First-principles data

- B2 MgAg: PBE+D3 bulk modulus 75 GPa; vs expt.: bulk modulus = 65.5 GPa (beta', single crystal, 300 K, from single-crystal elastic constants)
- yttrium hexaboride in #221: r2SCAN+D3 bulk modulus 183 GPa; vs expt.: bulk modulus = 165.9 GPa (cubic CaB6-type, 300 K, synchrotron X-ray diffraction in diamond anvil cell)
- zinc-blende gallium monoarsenide: revPBE bulk modulus 57 GPa; vs expt.: bulk modulus = 76 GPa (polycrystal, 298 K)
- rock-salt zirconium(IV) carbide in #225: vdW-DF-cx bulk modulus 234 GPa; vs expt.: bulk modulus = 223.1 GPa (rock salt, single crystal, from stiffness constants)
- Mo in Im-3m: rev-vdW-DF2 bulk modulus 270 GPa; vs expt.: bulk modulus = 273 GPa (bcc, 298 K)
- metallic silver in #225: DFT (r2SCAN) bulk modulus 103 GPa; vs expt.: bulk modulus = 103.6 GPa (fcc, 298 K)
- TmZn in #221: r2SCANh bulk modulus 73 GPa; vs expt.: bulk modulus = 70.7 GPa (300 K)
- orthorhombic CuFe2S3: rVV10 bulk modulus 67 GPa; vs expt.: bulk modulus = 55.3 GPa (orthorhombic cubanite, single crystal, 300 K, single-crystal X-ray compression)